Relaxed structures from a DFT study of interstitial Ta in BN (F-43m)

They can include metastable forms and reference structures, such as a clean host or a free molecule. Learned potentials proposed many of the starting structures, and made any amorphous part.

A periodic cell (B64N64Ta, charge -2, net moment 1 μB), relaxed in DD-RSH-CAM with forces of up to 0.22 eV/Å left:
129
Lattice="-7.2194 0 7.2194 0 7.2194 7.2194 -7.2194 7.2194 0" pbc="T T T"
B -3.547 1.849 1.834
B -5.384 3.637 1.813
B -7.194 5.445 1.813
B -8.985 7.275 1.829
N -2.683 2.752 2.734
N -4.491 4.533 2.71
N -6.294 6.344 2.709
N -8.07 8.149 2.738
B -5.384 1.829 3.622
B -7.18 3.641 3.625
B -3.579 3.626 3.611
B -9.016 5.446 3.603
B -5.382 5.46 3.613
B -10.803 7.243 3.621
B -7.198 7.24 3.628
B -8.997 9.049 3.618
N -4.406 6.353 4.393
N -4.491 2.728 4.515
N -2.668 4.491 4.473
N -6.293 4.554 4.536
N -8.175 6.333 4.456
N -9.917 8.152 4.515
N -6.306 8.155 4.488
N -8.095 9.946 4.512
B -5.172 7.433 5.287
B -7.194 1.83 5.428
B -3.588 1.831 5.419
B -9.017 3.62 5.43
B -5.383 3.627 5.444
B -10.805 5.433 5.417
B -7.362 5.404 5.389
B -3.543 5.397 5.38
B -12.612 7.243 5.421
B -9.023 7.249 5.406
B -7.205 9.041 5.422
B -8.992 10.837 5.41
N -2.511 6.171 6.149
N -4.572 8.549 6.082
N -6.294 2.726 6.326
N -4.409 4.409 6.334
N -8.176 4.473 6.315
N -9.915 6.339 6.322
N -6.886 6.306 6.294
N -11.71 8.144 6.322
N -8.167 8.196 6.324
N -9.887 9.936 6.322
N -6.34 9.997 6.316
N -8.074 11.73 6.321
B -5.57 6.478 6.457
B -10.803 3.636 7.227
B -7.198 3.643 7.225
B -12.612 5.437 7.227
B -9.024 5.421 7.234
B -14.416 7.246 7.229
B -10.807 7.243 7.228
B -7.357 7.238 7.225
Ta -3.85 7.158 7.151
B -12.612 9.049 7.231
B -9.014 9.06 7.221
B -5.416 9.138 7.164
B -10.772 10.805 7.226
B -7.202 10.858 7.22
B -8.96 12.631 7.203
B -8.985 1.845 7.259
B -5.173 5.305 7.414
N -8.071 2.755 8.131
N -9.917 4.532 8.135
N -6.308 4.505 8.136
N -11.71 6.34 8.127
N -13.512 8.146 8.128
N -9.911 8.148 8.13
N -6.278 8.114 8.099
N -11.702 9.935 8.135
N -8.087 9.944 8.127
N -4.487 9.969 8.127
N -9.879 11.738 8.139
N -6.293 11.759 8.127
N -8.09 13.565 8.123
N -8.169 6.341 8.18
N -2.542 8.286 8.268
N -4.578 6.096 8.534
B -8.997 3.633 9.034
B -10.807 5.435 9.036
B -7.206 5.436 9.027
B -12.611 7.247 9.033
B -9.014 7.236 9.046
B -10.804 9.048 9.032
B -7.176 9.038 9.024
B -14.412 9.053 9.038
B -12.617 10.836 9.045
B -8.981 10.844 9.031
B -5.418 7.181 9.124
B -10.764 12.598 9.174
N -8.096 4.528 9.929
N -9.888 6.34 9.918
N -8.087 8.145 9.927
N -11.702 8.153 9.917
N -13.514 9.949 9.932
N -9.887 9.946 9.927
N -6.284 9.949 9.931
N -8.089 11.753 9.931
N -6.341 6.332 9.981
N -4.486 8.144 9.95
N -11.696 11.693 9.993
N -9.886 13.561 9.961
B -8.992 5.425 10.821
B -10.77 7.243 10.789
B -7.202 7.235 10.842
B -8.979 9.048 10.827
B -12.616 9.061 10.821
B -14.417 10.847 10.833
B -10.805 10.849 10.833
B -12.616 12.64 10.852
N -8.074 6.338 11.712
N -6.293 8.145 11.741
N -9.876 8.158 11.719
N -8.088 9.949 11.734
N -11.696 10.009 11.676
N -13.519 11.755 11.739
N -9.908 11.75 11.732
N -11.712 13.556 11.74
B -8.961 7.221 12.614
B -10.762 9.189 12.581
B -12.615 10.866 12.625
B -14.412 12.653 12.637
N -8.09 8.142 13.546
N -9.886 9.979 13.543
N -11.712 11.757 13.538
N -13.511 13.559 13.541

A periodic cell (B64N64Ta, charge +1, net moment 2 μB), relaxed in DD-RSH-CAM with forces of up to 0.31 eV/Å left:
129
Lattice="-7.2194 0 7.2194 0 7.2194 7.2194 -7.2194 7.2194 0" pbc="T T T"
B -2.006 2.001 0.755
B -5.447 7.234 1.789
B -3.7 1.763 1.948
B -1.767 3.697 1.947
B -9.041 7.186 1.889
B -7.191 9.038 1.889
N -4.531 4.528 2.706
N -6.339 6.336 2.701
N -2.738 2.735 2.789
N -8.131 8.127 2.755
B -3.64 0.009 3.636
B -5.445 1.823 3.623
B -3.643 3.639 3.648
B -0.012 3.637 3.636
B -5.439 5.436 3.606
B -1.827 5.442 3.623
B -7.232 7.229 3.631
B -9.041 9.037 3.659
N -4.547 2.73 4.527
N -6.337 4.534 4.5
N -2.734 4.544 4.527
N -8.141 6.329 4.516
N -4.538 6.333 4.5
N -9.952 8.134 4.531
N -6.331 8.138 4.517
N -8.138 9.949 4.531
B -3.638 1.826 5.426
B -5.443 3.637 5.418
B -1.829 3.634 5.426
B -7.236 5.431 5.404
B -3.64 5.44 5.418
B -0.032 5.442 5.411
B -9.044 7.237 5.421
B -5.434 7.233 5.405
B -7.24 9.041 5.421
N -6.357 2.721 6.311
N -8.174 4.494 6.308
N -4.54 4.536 6.316
N -9.952 6.335 6.316
N -6.335 6.332 6.31
N -2.724 6.353 6.311
N -11.764 8.142 6.315
N -8.142 8.139 6.314
N -4.497 8.17 6.308
N -9.952 9.949 6.317
N -6.338 9.949 6.316
N -8.145 11.76 6.315
B -5.447 1.824 7.217
B -7.243 3.617 7.242
B -3.636 3.632 7.215
B -5.438 5.435 7.218
B -1.827 5.443 7.217
B -9.009 5.483 7.235
B -10.857 7.24 7.214
B -7.239 7.236 7.214
B -3.62 7.239 7.243
B -0.044 7.26 7.214
B -9.047 9.044 7.212
B -5.485 9.006 7.235
B -7.243 10.854 7.214
N -6.343 4.533 8.117
N -11.756 6.334 8.108
N -4.537 6.339 8.117
N -8.114 6.356 8.11
N -9.951 8.139 8.107
N -6.359 8.111 8.11
N -13.578 8.15 8.118
N -11.763 9.948 8.11
N -8.143 9.948 8.107
N -9.951 11.759 8.11
N -6.337 11.752 8.108
N -8.154 13.573 8.118
N -8.043 2.775 8.335
N -9.783 4.687 8.283
N -2.778 8.039 8.335
N -4.69 9.78 8.284
B -5.439 3.628 9.02
B -7.231 5.442 9.032
B -3.631 5.435 9.019
B -9.045 7.24 9.005
B -5.445 7.227 9.032
B -10.86 9.039 9.001
B -7.244 9.041 9.005
B -9.043 10.857 9.001
B -7.237 12.663 9.009
B -10.841 5.471 9.053
B -5.474 10.838 9.053
N -9.952 6.343 9.922
N -6.338 6.335 9.919
N -11.768 8.132 9.894
N -8.137 8.134 9.891
N -9.951 9.948 9.892
N -6.346 9.948 9.922
N -11.763 11.76 9.902
N -8.136 11.765 9.894
N -8.108 4.564 9.997
N -4.567 8.104 9.998
N -13.537 9.946 9.951
N -9.949 13.534 9.951
B -9.034 9.03 10.748
B -5.442 5.439 10.82
B -10.865 7.205 10.771
B -7.24 7.237 10.808
B -12.673 9.041 10.802
B -10.865 10.862 10.772
B -7.207 10.862 10.771
B -9.044 12.67 10.803
N -9.967 8.063 11.603
N -11.802 9.949 11.648
N -8.066 9.964 11.603
N -9.952 11.799 11.649
N -8.146 6.328 11.705
N -6.331 8.142 11.705
N -13.577 11.76 11.715
N -11.763 13.574 11.715
B -10.908 8.976 12.378
B -8.979 10.905 12.378
B -9.065 7.189 12.543
B -7.192 9.061 12.543
B -5.445 7.248 12.63
B -12.698 10.872 12.594
B -10.876 12.695 12.594
N -9.855 9.852 12.865
N -8.115 8.112 13.374
N -11.874 11.871 13.402
N -13.594 13.59 13.531
B -9.087 9.084 13.704
Ta -10.628 10.626 14.386
B -12.687 12.683 14.413

A periodic cell (B64N64Ta, charge +1), relaxed in HSE06 with forces of up to 0.11 eV/Å left:
129
Lattice="-7.2194 0 7.2194 0 7.2194 7.2194 -7.2194 7.2194 0" pbc="T T T"
B -1.976 2.117 0.738
B -7.238 5.458 1.788
B -9.035 7.23 1.871
B -3.688 1.767 1.985
N -4.535 4.527 2.705
N -6.336 6.344 2.697
N -8.124 8.148 2.745
N -2.739 2.743 2.807
B -3.635 0.014 3.639
B -5.448 1.827 3.631
B -0.003 3.64 3.636
B -5.439 5.439 3.604
B -1.821 5.437 3.616
B -9.038 5.465 3.577
B -7.23 7.239 3.624
B -3.64 3.647 3.654
B -9.036 9.051 3.661
N -4.545 2.736 4.529
N -6.335 4.54 4.5
N -2.73 4.552 4.53
N -8.136 6.338 4.511
N -4.537 6.337 4.499
N -9.946 8.142 4.53
N -6.329 8.145 4.513
N -8.13 9.956 4.533
B -5.434 0.029 5.412
B -3.632 1.831 5.425
B -5.437 3.644 5.417
B -1.824 3.642 5.426
B -7.235 5.433 5.404
B -3.636 5.449 5.418
B -10.847 5.479 5.383
B -9.04 7.242 5.42
B -5.439 7.235 5.399
B -7.238 9.046 5.418
N -6.343 2.728 6.307
N -8.164 4.498 6.302
N -4.533 4.546 6.316
N -9.941 6.342 6.312
N -6.335 6.336 6.308
N -2.72 6.369 6.313
N -11.754 8.146 6.314
N -8.14 8.142 6.313
N -4.504 8.175 6.311
N -9.947 9.956 6.317
N -6.337 9.951 6.321
N -8.14 11.768 6.318
B -7.248 0.046 7.209
B -5.435 1.83 7.214
B -7.22 3.633 7.237
B -3.63 3.641 7.214
B -5.43 5.446 7.218
B -12.657 5.467 7.201
B -9.03 5.454 7.226
B -1.823 5.456 7.217
B -10.848 7.242 7.212
B -7.257 7.22 7.214
B -3.619 7.257 7.24
B -9.045 9.047 7.212
B -5.537 8.978 7.24
Ta -3.514 10.428 7.202
B -7.243 10.861 7.218
N -6.326 4.547 8.116
N -11.75 6.34 8.109
N -8.129 6.335 8.109
N -4.529 6.356 8.118
N -9.945 8.142 8.108
N -6.387 8.089 8.115
N -13.563 8.155 8.113
N -11.753 9.955 8.109
N -8.141 9.952 8.11
N -9.946 11.77 8.109
N -6.335 11.761 8.111
N -8.153 13.595 8.112
N -9.83 4.641 8.234
N -7.989 2.799 8.315
N -2.791 8.119 8.319
N -4.781 9.735 8.327
B -5.427 3.638 9.019
B -7.233 5.438 9.032
B -3.624 5.45 9.017
B -10.841 5.453 9.029
B -12.657 7.239 9.005
B -9.047 7.229 9.003
B -5.45 7.226 9.038
B -10.853 9.044 9.001
B -7.256 9.038 9.014
B -9.04 10.865 9.003
B -9.009 3.703 9.126
B -14.39 9.05 9.097
B -5.499 10.851 9.075
N -9.95 6.327 9.909
N -6.337 6.332 9.923
N -11.762 8.136 9.893
N -8.139 8.128 9.894
N -9.945 9.953 9.894
N -6.364 9.952 9.937
N -11.752 11.77 9.903
N -8.134 11.776 9.893
N -9.943 13.561 9.936
N -8.108 4.56 9.99
N -4.573 8.107 10.007
N -13.524 9.954 9.951
B -5.431 5.442 10.825
B -10.862 7.195 10.76
B -7.236 7.235 10.81
B -12.666 9.046 10.8
B -9.031 9.03 10.751
B -10.854 10.871 10.774
B -7.216 10.87 10.78
N -9.963 8.052 11.595
N -11.794 9.953 11.646
N -8.068 9.966 11.612
N -9.942 11.808 11.648
N -8.137 6.325 11.706
N -6.325 8.142 11.708
N -13.555 11.762 11.73
N -11.753 13.572 11.721
B -10.897 8.975 12.358
B -8.98 10.912 12.398
B -9.054 7.191 12.54
B -7.181 9.065 12.542
B -7.239 5.443 12.634
B -12.663 10.874 12.606
N -9.855 9.838 12.862
N -8.093 8.112 13.371
N -11.791 11.867 13.444
N -13.574 13.584 13.532
B -9.055 9.087 13.699

A periodic cell (B64N64Ta, net moment 1 μB), relaxed in r2SCAN with forces of up to 0.52 eV/Å left:
129
Lattice="-7.2194 0 7.2194 0 7.2194 7.2194 -7.2194 7.2194 0" pbc="T T T"
B -3.593 1.834 1.786
B -5.386 3.636 1.812
B -7.187 5.43 1.787
N -2.712 2.752 2.644
N -6.27 6.311 2.645
N -8.09 8.153 2.585
N -4.492 4.53 2.715
B -1.801 1.861 3.513
B -7.164 7.225 3.519
B -5.388 1.824 3.612
B -7.197 3.632 3.612
B -3.592 3.63 3.601
B -5.392 5.43 3.601
N -8.053 6.212 4.303
N -10.024 8.187 4.302
N -6.123 7.992 4.366
N -8.248 10.112 4.366
N -4.488 2.729 4.513
N -6.292 4.533 4.513
N -2.715 4.549 4.524
N -4.47 6.305 4.524
B -8.749 7.488 4.644
B -7.193 1.828 5.419
B -3.581 1.803 5.384
B -9.004 3.641 5.418
B -5.392 3.63 5.413
B -1.808 3.676 5.395
B -7.218 5.439 5.384
B -3.59 5.429 5.42
B -10.778 5.463 5.427
B -12.599 7.237 5.418
B -5.343 7.211 5.395
Ta -7.462 8.77 5.515
B -8.973 7.267 6.114
N -6.29 2.731 6.314
N -8.106 4.547 6.32
N -4.495 4.527 6.321
N -2.686 6.335 6.317
N -6.335 6.366 6.323
N -11.693 8.134 6.32
N -4.486 8.146 6.315
N -9.875 9.905 6.323
N -8.094 11.754 6.314
N -6.151 10.091 6.418
N -9.941 6.3 6.472
N -8.237 8.003 7.025
B -9.001 1.832 7.211
B -10.798 3.64 7.226
B -7.192 3.637 7.216
B -12.6 5.443 7.227
B -5.399 5.431 7.228
B -14.409 7.239 7.211
B -3.59 7.242 7.213
B -12.604 9.048 7.216
B -5.354 9.078 7.239
B -10.81 10.842 7.228
B -7.162 10.887 7.24
B -8.999 12.65 7.213
B -8.991 5.382 7.308
B -10.859 7.249 7.309
B -7.151 7.165 7.479
B -9.075 9.09 7.478
N -8.095 2.743 8.102
N -9.904 4.519 8.15
N -6.291 4.527 8.132
N -4.498 6.334 8.112
N -13.497 8.145 8.102
N -2.693 8.145 8.098
N -11.714 9.95 8.132
N -4.472 9.956 8.135
N -9.906 11.743 8.112
N -6.284 11.769 8.136
N -8.096 13.547 8.097
N -11.721 6.336 8.15
N -6.249 8.148 8.192
N -8.092 9.991 8.192
N -8.084 6.24 8.257
N -10 8.156 8.257
B -7.188 1.833 8.982
B -9.005 3.63 9.022
B -10.813 5.428 9.048
B -3.594 5.427 9.006
B -12.611 7.235 9.023
B -5.376 7.24 9.046
B -1.781 7.24 8.971
B -12.612 10.848 9.033
B -9 10.864 9.046
B -7.185 5.392 9.088
B -9.022 7.219 9.108
B -10.848 9.056 9.088
B -7.182 9.058 9.072
N -8.096 4.533 9.936
N -11.706 8.144 9.935
N -4.513 8.14 9.898
N -13.516 9.943 9.929
N -6.285 9.955 9.945
N -8.1 11.727 9.897
N -11.708 11.752 9.93
N -9.916 13.544 9.877
N -9.916 6.324 9.964
N -6.279 6.328 9.954
N -8.098 8.143 9.954
N -9.912 9.961 9.954
B -7.206 3.657 10.817
B -7.188 7.234 10.849
B -3.635 7.235 10.755
B -12.581 9.035 10.817
B -9.006 9.053 10.849
B -10.81 10.86 10.848
B -12.6 12.65 10.848
B -9.005 12.604 10.755
B -9.004 5.429 10.85
B -10.811 7.236 10.85
N -8.097 6.335 11.742
N -9.905 8.143 11.742
N -6.286 8.143 11.739
N -11.704 9.955 11.741
N -8.097 9.954 11.739
N -13.506 11.755 11.741
N -9.897 11.767 11.734
N -11.692 13.563 11.733
B -9.001 7.239 12.641
B -10.806 9.053 12.639
B -14.407 12.654 12.639
B -12.574 10.886 12.663
N -8.096 8.145 13.533
N -9.902 9.957 13.536
N -11.666 11.794 13.54
N -13.503 13.557 13.536
